{"formula": "ZrSi3O8", "sg": "P3", "xc": "CHGNet 0.3.0 (machine-learned potential)", "volume [Å³/atom]": 18.9}
{"formula": "MgZnSSe", "sg": "P3m1", "xc": "LDA", "volume [Å³/atom]": 22.0}
{"formula": "MgZn3O4", "sg": "Cm", "case": "at 2.5 GPa", "xc": "CHGNet 0.3.0 (machine-learned potential)", "volume [Å³/atom]": 12.1}
{"formula": "wurtzite GaN", "sg": "P63mc", "case": "at 1.5 GPa", "xc": "LDA", "volume [Å³/atom]": 11.0, "expt.": "GaN (P63mc) at ambient pressure: volume 11.52 Å³/atom (diffraction)"}
{"formula": "cubic Laves phase Be2Ta", "xc": "PBE", "volume [Å³/atom]": 11.6}
{"formula": "NbS2", "sg": "P-3m1", "case": "(0001) biaxial strain, ε = +2%", "xc": "GFN1-xTB (tight binding)", "volume [Å³/atom]": 15.8}
{"formula": "MnSi", "sg": "F-43m", "xc": "MACE-MPA-0 (machine-learned potential)", "volume [Å³/atom]": 18.8, "expt.": "MnSi (P213): volume 11.84 Å³/atom (diffraction)"}
{"formula": "RhPd2", "sg": "C2/m", "case": "-2.25% uniaxial strain along [100]", "xc": "PBE", "volume [Å³/atom]": 14.8}
{"formula": "WSSe", "sg": "P-6m2", "case": "at a pressure of 1 GPa", "xc": "GFN1-xTB (tight binding)", "volume [Å³/atom]": 17.5}
{"formula": "Ge3Hf3N8", "sg": "P-6", "xc": "PET-OMAD-S (machine-learned potential)", "volume [Å³/atom]": 14.5}
{"formula": "L12 Pt3Ag", "sg": "Pm-3m", "xc": "PBEsol", "volume [Å³/atom]": 15.3, "expt.": "volume 14.83 Å³/atom (diffraction)"}
{"formula": "RhP4", "sg": "Immm", "xc": "PBE+D3(BJ)", "volume [Å³/atom]": 14.6}
{"formula": "AlB2-type WB2", "sg": "P6/mmm", "xc": "PBEsol", "volume [Å³/atom]": 8.7, "expt.": "volume 8.03 Å³/atom (diffraction)"}
{"formula": "In3Al3PAs5", "sg": "P3m1", "case": "(0001) biaxial strain, ε = +1.5%", "xc": "PET-OMAD-S (machine-learned potential)", "volume [Å³/atom]": 25.5}
{"formula": "TaNb2P3", "sg": "I4/mmm", "xc": "PET-MAD-S 1.6 (machine-learned potential)", "volume [Å³/atom]": 16.5}
{"formula": "PtPb3Se3Te", "sg": "P4/mmm", "xc": "PET-OMat-S (machine-learned potential)", "volume [Å³/atom]": 27.8}